Simulation summary

- cubic Sr₂HfAlO₆ [No. 225]: r2SCAN electrical resistivity at 300 K 32.9 μΩ cm
- Li3Sb [Pm-3n]: PBEsol lowest ω_opt(Γ) (< 0 if imaginary) 88.30 cm-1, average κ_L at 300 K 5.058 W/mK, isotopically pure lattice thermal conductivity κ_pure at 300 K, averaged over x, y and z 5.368 W/mK [experiment: Li3Sb (Fm-3m): thermal conductivity = 2 W/(m K) (polycrystal, 98% dense, 300 K, less the electrons' part, laser flash with Dulong-Petit heat capacity)]
- tetragonal Mg₃BeP₂O [No. 123]: MACE-MPA-0 (machine-learned potential) enthalpy of formation -0.90 eV atom⁻¹
- cubic Au₂TiAl [No. 225]: PBEsol+SOC N(E) within ~0.2 eV of E_F 0.575 states/eV per atom
- tetragonal KTaN₂ [No. 122]: r2SCAN enthalpy of formation -1.14 eV atom⁻¹
- trigonal ordered BeCd₀.₂₅Zn₀.₇₅Te₂ [No. 156]: r2SCAN cell volume per atom 26.3 Å^3/atom
- orthorhombic ordered Ga₀.₅Al₀.₅BN₂ [No. 38], -2.25% biaxial strain in the (001) plane: DD-r²SCANH computed E_g 4.87 eV
- trigonal Cu₂Ga₃ [No. 164]: PET-OMAD-S (machine-learned potential) C44 13.33 GPa, VRH Poisson's ratio 0.439, speed of sound (longitudinal, polycrystalline) 3.617 km s⁻¹, v_t (polycrystal) 1.197 km s⁻¹, Debye temperature (elastic) 164.8 K
- rhombohedral Mo₂GaC [No. 160]: r2SCAN cell volume per atom 13.1 Å^3/atom
- rock-salt titanium carbide [No. 225]: PET-MAD-S 1.6 (machine-learned potential) (remark: without LO-TO splitting) maximum zone-center phonon frequency (no LO-TO splitting) 468 cm-1
- rhombohedral ordered ZnIn₁.₅Ga₀.₅O₄ [No. 166]: HSE06 computed lowest direct bandgap 3.147 eV
- cubic Ba₃GeO [No. 221]: MACE-MPA-0 (machine-learned potential) cell volume per atom 31.4 Å^3/atom
- tetragonal lutetium oxyiodide [No. 129]: LDA (remark: doubtful: it includes the strain energy of another functional's geometry) enthalpy of formation -3.02 eV atom⁻¹
- damiaoite (PtIn₂), -1.2% biaxial strain in the (111) plane: LAK N(E) within ~0.2 eV of E_F 0.378 states/eV per atom, ⟨v_F⟩ 11.45 10⁵ m/s, E_strain 2.298 meV/atom, mean in-plane normal stress in the tension-positive convention -1.309 GPa
- hexagonal W₄VC₅ [No. 187]: PBEsol (remark: without LO-TO splitting) maximum zone-center phonon frequency (no LO-TO splitting) 750 cm-1
- GaAlP2 [P-4m2], +1% biaxial strain in the (001) plane, other dimensions held: GFN1-xTB (tight binding) E_strain 2.108 meV/atom, mean in-plane normal stress in the tension-positive convention 1.498 GPa
- orthorhombic ordered Ta₁.₅Nb₀.₅Ni [No. 42]: PBEsol computed E_g 0.00 eV
- LaYRhCu [Amm2]: PBEsol enthalpy of formation -0.46 eV atom⁻¹
- monoclinic NiC₂N₂SeS [No. 8], +3% uniaxial strain along [010]: rVV10 net magnetic moment μ 0.29 μ_B/atom
- tetragonal KLiCdTe₂ [No. 119]: N12-SX computed E_g 2.25 eV
- monoclinic ordered In₀.₅Ga₀.₅Se₀.₇₅Te₀.₂₅ [No. 8], +1% biaxial strain in the (100) plane: LDA cell volume per atom 27.6 Å^3/atom
- tetragonal ordered Mg₀.₆Zn₀.₄Se [No. 119]: r²SCAN+D3(BJ) enthalpy of formation -1.19 eV atom⁻¹
- LuCuGe [P63/mmc], on the lattice of LuCuSi: PBEsol (remark: without LO-TO splitting) maximum zone-center phonon frequency (no LO-TO splitting) 281 cm-1
- tetragonal MoSi [No. 129]: HSE06 lowest ω_opt(Γ) (< 0 if imaginary) 231.5 cm-1
- monoclinic ordered Y₃Al₀.₅Ga₀.₅Se₂ [No. 12], +1.5% biaxial strain in the (001) plane: HSE06 N(E) within ~0.4 eV of E_F 0.196 states/eV per atom, E_strain 3.814 meV/atom, mean in-plane normal stress in the tension-positive convention 1.622 GPa
- monoclinic Be₄Si₃CN₈ [No. 5], -3.6% uniaxial strain along [001], other dimensions held: PET-OMAD-S (machine-learned potential) E_strain 17.87 meV/atom, longitudinal stress in uniaxial tension (+) or compression (−) -20.35 GPa
- hexagonal Nb₄GeC₂Sb [No. 187]: vdW-DF-cx (remark: doubtful: it includes the strain energy of another functional's geometry) enthalpy of formation -0.55 eV atom⁻¹
- monoclinic SnSi₄O₉ [No. 5], on the lattice of SnGe4O9: r2SCAN lowest ω_opt(Γ) (< 0 if imaginary) 47.89 cm-1, average high-frequency dielectric constant 3.151, long-wavelength refractive index n_∞ averaged over polarisation directions 1.775
- 2H-tin disulfide [No. 164]: PBEsol computed E_g 1.35 eV [experiment: band gap = 2.22 eV (hexagonal, 300 K)]
- rhombohedral BeZn₃STe₃ [No. 160]: PBEsol C13 31.17 GPa, C33 109.8 GPa, C44 25.24 GPa, VRH Poisson's ratio 0.284, speed of sound (longitudinal, polycrystalline) 4.255 km s⁻¹, v_t (polycrystal) 2.336 km s⁻¹
- tetragonal ordered Na₀.₇₅Li₀.₂₅Cl₀.₇₅Br₀.₂₅ [No. 123]: BEEF-vdW hole conductivity effective mass (directional harmonic mean) 1.349 mₑ, Voigt–Reuss–Hill shear modulus 16.29 GPa, modulus of elasticity (Hill average) 40.25 GPa, Γ-point frequency of the computational cell's topmost phonon branch 254.9 cm-1, VRH Poisson's ratio 0.235, speed of sound (longitudinal, polycrystalline) 4.456 km s⁻¹
- GaAlB2P4 [Pm]: r2SCAN cell volume per atom 15.9 Å^3/atom